Simulation summary

Task: estimate the DFT (PBEsol) result for LiMnAs [P4/nmm] (+2% uniaxial strain parallel to [110]).
Answer: cell volume per atom 14.5 Å3/atom

Q: What does PET-OMAD-S (machine-learned potential) give for Ba3HfZr2O9 [Cmmm] ((001)-plane biaxial strain: -1.5%)?
A: The cell volume per atom is 14.2 Å3/atom.

Q: What does DFT (PBE) give for Zr3Ag4Ge2 [P-62m] (-1% biaxial strain in the (0001) plane)?
A: The cell volume per atom is 18.8 Å3/atom.

Task: estimate the DFT (PBEsol) result for Cu2InGaO4 [C2/m] (at 2.5 GPa).
Answer: cell volume per atom 12.0 Å3/atom

Task: estimate the MACE-MPA-0 (machine-learned potential) result for HfTi3Si3Ge [Pm].
Answer: cell volume per atom 15.7 Å3/atom

Task: estimate the DFT (PBEsol) result for In6GaP5As2 [I4mm].
Answer: cell volume per atom 20.6 Å3/atom

In experiments on NiAl (Pm-3m) at ambient pressure, the volume is 11.96 Å³/atom (diffraction).
Q: What does DFT (PBE) give for B2 NiAl [Pm-3m] (at 4 GPa)?
A: The cell volume per atom is 11.8 Å3/atom.

Task: estimate the DFT (PBEsol) result for Bi2PbHfO6 [R-3] (external pressure of 3 GPa).
Answer: cell volume per atom 15.5 Å3/atom

Q: What does DFT (PBE) give for Mn3Ir [P6_3/mmc] (+3% uniaxial strain parallel to [1-100])?
A: The cell volume per atom is 11.8 Å3/atom.

Task: estimate the PET-OMat-S (machine-learned potential) result for Pt2PdNiSi4 [Pm] (-1% biaxial strain in the (001) plane).
Answer: cell volume per atom 14.3 Å3/atom

Q: What does DFT (PBE) give for ordered Ga0.25Al0.75N [Pm]?
A: The cell volume per atom is 10.9 Å3/atom.

Task: estimate the DFT (PBEsol) result for ordered W0.5Mo0.5N [P3m1].
Answer: cell volume per atom 11.5 Å3/atom

Task: estimate the DFT (PBE) result for strontium magnesium tungstate [Fm-3m].
Answer: cell volume per atom 12.7 Å3/atom

Q: What does r2SCAN meta-GGA give for In4NPAs2 [P1] (ordered, space group P1, 50% unlike pairs)?
A: The cell volume per atom is 24.1 Å3/atom.

Q: What does PET-OMat-S (machine-learned potential) give for Ti2V2Si3Ge [Pm]?
A: The cell volume per atom is 14.4 Å3/atom.

Q: What does DFT (PBEsol) give for Fe2CoCu [Cmmm]?
A: The cell volume per atom is 11.0 Å3/atom.

Q: What does DFT (PBEsol) give for SnSiC2 [P3m1]?
A: The cell volume per atom is 13.9 Å3/atom.

Task: estimate the MACE-MPA-0 (machine-learned potential) result for InGa5N6 [Cm].
Answer: cell volume per atom 12.3 Å3/atom

Task: estimate the r²SCAN+rVV10 result for ordered PbSe0.5Te0.5 [R3m].
Answer: cell volume per atom 40.2 Å3/atom

Q: What does PET-MAD-S 1.6 (machine-learned potential) give for Ca2NbSnO6 [I4/m]?
A: The cell volume per atom is 12.6 Å3/atom.

Q: What does DFT (PBE) give for CaGa2P2 [P6_3/mmc] (external pressure of 3 GPa)?
A: The cell volume per atom is 20.5 Å3/atom.

Task: estimate the DFT (PBEsol) result for YMg3 [Fm-3m] (external pressure of 3 GPa).
Answer: cell volume per atom 22.4 Å3/atom

Q: What does Stillinger-Weber (force field) give for Hg3ZnSe2TeS [Pm] ((001)-plane biaxial strain: +2%)?
A: The cell volume per atom is 27.7 Å3/atom.

Experimentally, unstrained Te (P3121) has a volume of 33.94 Å³/atom (diffraction).
Q: What does vdW-DF2 give for trigonal Te [P3221] (-2.25% biaxial strain in the (0001) plane) (remark: doubtful: it relaxed to a cell whose proportions differ from the given one's by over 8%)?
A: The cell volume per atom is 39.9 Å3/atom.